First-principles data

Formula  Symmetry  System  Theory  Result  measured
intermetallic IrNiPd4  Amm2  -  DFT-r2SCAN  a-axis lattice constant 4.518 Å; b 2.718 Å; c 14.06 Å; density 13.02 g/cm3; avg. NN distance rNN 2.674 Å  -
La3Y3P2As4  C2  +3% uniaxial strain along [010]  DFT-r2SCAN  a-axis lattice constant 7.270 Å; b 13.04 Å; c 7.269 Å; density 5.361 g/cm3; avg. NN distance rNN 2.951 Å; min. As–1NN distance 2.919 Å  -
ordered Hf0.75Zr0.25O2  R-3m  -  DFT-r2SCAN  a-axis lattice constant 3.570 Å; c 34.97 Å; density 9.741 g/cm3; avg. NN distance rNN 2.178 Å; min. Hf–1NN distance 2.172 Å; distance from Hf to its farthest first-shell neighbor 2.184 Å  -
cobalt platinum oxide (CoPtO4)  I41md  ISPIN = 1  DFT-r2SCAN  a-axis lattice constant 6.241 Å; c 6.015 Å; density 9.016 g/cm3; avg. NN distance rNN 1.889 Å  -
GeBi2Sb2Te7  P-3m1  uniaxial strain ∥ [11-20]: -0.75%  rev-vdW-DF2  a-axis lattice constant 4.343 Å; c 23.91 Å; density 6.954 g/cm3; avg. NN distance rNN 3.055 Å; min. Bi–1NN distance 3.072 Å; distance from Bi to its farthest first-shell neighbor 3.254 Å  -
intermetallic Ta2IrAl5  C2/m  uniaxial strain ∥ [010]: +2.4%  DFT-r2SCAN  a-axis lattice constant 9.717 Å; b 5.746 Å; c 5.512 Å; density 8.979 g/cm3; avg. NN distance rNN 2.756 Å; min. Al–1NN distance 2.756 Å  -
lanthanum palladium oxide (La4PdO7)  C2/m  uniaxial strain ∥ [100]: -4.5%  DFT-r2SCAN  a-axis lattice constant 12.80 Å; b 4.127 Å; c 9.320 Å; density 6.983 g/cm3; avg. NN distance rNN 2.238 Å; min. O–1NN distance 2.003 Å  La4PdO7 (C2/m): a = 13.469, b = 4.026, c = 9.448 Å (diffraction, on the paper's own axes)
ordered Zn0.5Cd0.5CsF3  P4/mmm  P = 3 GPa  DFT-HSE06  a-axis lattice constant 4.352 Å; c 8.575 Å; density 5.701 g/cm3; avg. NN distance rNN 2.283 Å; mean bond length between the Cs site and its 12 nearest neighbours 3.063 Å  -
Si2CN4  Aea2  biaxial ε∥ = -1.5%, (010) plane  DFT-HSE06  a-axis lattice constant 5.403 Å; b 13.98 Å; c 4.785 Å; density 2.283 g/cm3; avg. NN distance rNN 1.486 Å; min. Si–1NN distance 1.689 Å  Si2CN4 (Aea2): a = 5.44, b = 13.58, c = 4.81 Å (powder, diffraction, on the paper's own axes)
SrCu2GeSb2  P-3m1  biaxial ε∥ = -1%, (0001) plane  DFT-r2SCAN  a-axis lattice constant 4.480 Å; c 7.792 Å; density 6.510 g/cm3; avg. NN distance rNN 2.798 Å; min. Sr–1NN distance 3.337 Å; distance from Sr to its farthest first-shell neighbor 3.896 Å  -
titanium platinum nickel germanide (Ti5Pt4NiGe5)  R3m  P = 1.5 GPa  DFT-r2SCAN  a-axis lattice constant 4.152 Å; c 50.90 Å; density 9.450 g/cm3; avg. NN distance rNN 2.516 Å; min. Ni–1NN distance 2.399 Å; distance from Ni to its farthest first-shell neighbor 2.511 Å  -
TiRhCoGe  R3m  +0.8% biaxial strain in the (0001) plane  DFT-PBEsol  a-axis lattice constant 4.241 Å; c 10.20 Å; density 8.856 g/cm3; avg. NN distance rNN 2.536 Å; min. Co–1NN distance 2.517 Å; distance from Co to its farthest first-shell neighbor 2.602 Å  -